Calculated properties

Ag2ZnSnSTe3 in Cm
functional: PET-MAD-S 1.6+D3(BJ) (machine-learned potential)
B0: 48 GPa

Kr in Fm-3m, cubic
functional: HSE06+D3
lattice parameter a: 6.028 angstrom
theoretical density: 2.541 g/cm^3
mean NN distance: 4.262 angstrom
closest interatomic contact involving krypton: 4.262 angstrom
observed: a = 5.72 Å (fcc, 58 K); Kr (fcc, Fm-3m): density = 3 g/cm³ (85 K, X-ray)

Pu2O2S in P-3m1, trigonal, +2.4% uniaxial strain along [0001]
functional: PBEsol+U+SOC
largest local magnetic moment (spin contribution): 4.712 μ_B
magnitude of the largest atomic orbital magnetic moment: 3.556 μ_B

Pt7Cu intermetallic in Fm-3m, cubic
functional: DFT-LDA
theoretical band gap: 0.0 eV

KMgCl3 in Pm-3m
functional: HSE
theoretical min. direct gap: 6.212 eV
shear modulus (VRH average): 19.66 GPa
isotropic Young's modulus in the Voigt–Reuss–Hill (VRH) scheme: 49.42 GPa
C11: 61.72 GPa
C12: 20.01 GPa
C44: 18.90 GPa

WIr3 intermetallic in Pm-3m, cubic
functional: GAM
atomic volume: 15 Å³/atom
observed: WIr3 (P63/mmc): volume = 14.35 Å³/atom (diffraction)

Pd6AuAg intermetallic in P4/mmm, tetragonal
functional: PET-MAD-S 1.6 (machine-learned potential)
B0: 151 GPa

AlLaSiO in P6_3mc, hexagonal, at 5 GPa
functional: HSE
lattice parameter a: 4.058 angstrom
c: 10.50 angstrom
theoretical density: 4.656 g/cm^3
mean NN distance: 2.126 angstrom
d_min(Al–first shell): 1.807 angstrom
maximum first-shell bond length around aluminum: 1.807 angstrom

RbK4CuSb2 (rubidium potassium copper antimonide) in R-3m, rhombohedral
functional: AM05
electron band mass: 0.19 m_0

RbCuZnS2 in Cmme
functional: HSE
theoretical band gap: 3.3 eV

FePtNi3 intermetallic in Cmcm, orthorhombic
functional: PET-OMat-S (machine-learned potential)
remark: without LO-TO splitting
highest-frequency Γ mode without LO–TO splitting: 260 1/cm

MgNiSn2O6 (magnesium nickel tin oxide) in R3, rhombohedral, spins ferromagnetic
functional: GGA-PBEsol
net magnetization: 0.2 μB/atom

TaV5Nb intermetallic in P-1, triclinic, at 10 GPa
functional: GGA-PBEsol
atomic volume: 14 Å³/atom

AlIn3NAs3 in P3m1, trigonal
functional: GGA-PBEsol
shear modulus (VRH average): 27.69 GPa
isotropic Young's modulus in the Voigt–Reuss–Hill (VRH) scheme: 73.13 GPa
C11: 103.0 GPa
C12: 50.62 GPa
C13: 43.28 GPa
C33: 133.7 GPa

Hg3STe2 in Imm2, orthorhombic, on the lattice of Cd3STe2
functional: r²SCAN
mean NN distance: 2.652 angstrom
mean bond length between the Hg site and its 4 nearest neighbours: 2.745 angstrom

La2InTe (lanthanum indium telluride) in R-3m, rhombohedral
functional: HSE
remark: doubtful: it includes the strain energy of another functional's geometry
formation energy: -1.2 eV atom⁻¹

Zr2Co2Sn intermetallic in P4/mbm, tetragonal, +3% uniaxial strain along [001]
functional: TPSS
DOS near EF (about ±0.2 eV): 0.892 states/eV per atom

Bi2SbS2 in C2/m, monoclinic, +3% biaxial strain in the (001) plane
functional: r²SCAN
theoretical band gap: 0.5 eV

WIr intermetallic in Cmmm, orthorhombic, +4.5% shear strain between [001] and [100]
functional: r²SCAN
DOS near EF (about ±0.2 eV): 0.697 states/eV per atom
⟨vF⟩: 4.121 10⁵ m/s
strain energy: 16.87 meV atom⁻¹
shear stress component: 7.899 GPa

La3TiAl2O9 (lanthanum titanium aluminum oxide) in P-3m1, trigonal, at 6 GPa
functional: r²SCAN
net magnetization: 0.1 μB/atom

In2Ga2SbTe3 in Imm2
functional: DFT-LDA
DOS near EF (about ±0.2 eV): 0.341 states/eV per atom

C4Si in R3m, rhombohedral, +2.4% uniaxial strain along [0001]
functional: PET-MAD-S 1.6+D3(BJ) (machine-learned potential)
atomic volume: 8 Å³/atom

Mg2AlVO6 (magnesium aluminum vanadium oxide) in R3, rhombohedral
functional: HSE
theoretical min. direct gap: 3.603 eV
mh* (harmonic average over directions): 1.355 m_0

Bi2Sn3Sb6 (bismuth tin antimonide) in R3m, rhombohedral, at 0.5 GPa
functional: GGA-PBEsol
DOS near EF (about ±0.4 eV): 0.408 states/eV per atom